formula  symmetry  case  theory  remark  result  expt.
L12 Al<sub>3</sub>Li  -  (111) surface, 6.9 Å slab  MACE-MPA-0 (machine-learned potential)  -  E<sub>surf</sub> 0.63 J/m2  -
natisite-type TiLi<sub>2</sub>SiO<sub>5</sub>  -  -  revTPSS  doubtful: it includes the strain energy of another functional's geometry  enthalpy of formation -2.74 eV per atom  -
VZr<sub>2</sub>HfN<sub>4</sub>  Cmmm, no. 65  -  DFT-HSE06  -  largest atomic spin magnetic moment 1.870 Bohr magnetons  -
orthorhombic PtSi  Pnma, no. 62  (001) surface, 9.0 Å slab  optB88-vdW  -  near-Fermi-level density of states (DOS, window half-width ≈ 0.2 eV) 0.458 states/eV per atom  -
ZrSnSi2O8  Cm  -  SevenNet-l3i5 (machine-learned potential)  doubtful: the cell and its end members may not have kept one structure  E<sub>mix</sub> (ref. ZrSi<sub>3</sub>O<sub>8</sub> and ZrSn<sub>3</sub>O<sub>8</sub>, both Fmm2) -6.106 meV/atom  -
Mo<sub>2</sub>W  I4/mmm, no. 139  (001) surface, 9.4 Å slab  PET-OMAD-S (machine-learned potential)  -  E<sub>surf</sub> 3.55 J/m2  -
orthorhombic SnTi<sub>3</sub>  -  (001) surface, 7.0 Å slab  DFT-PBE  doubtful: it includes the strain energy of another functional's geometry  E<sub>surf</sub> 1.61 J/m2  -
CrCuS<sub>2</sub>  R3m, no. 160  neutral hydrogen interstitial, 28-atom simulation cell  DFT-r2SCAN  -  calculated largest E<sub>g</sub> near the Fermi energy 0.217 eV; calculated energy of the lowest unoccupied state relative to the highest occupied state 0.050 eV  CrCuS2 (R3m): band gap 0.83 eV (nanostructure, UV-vis-NIR absorption)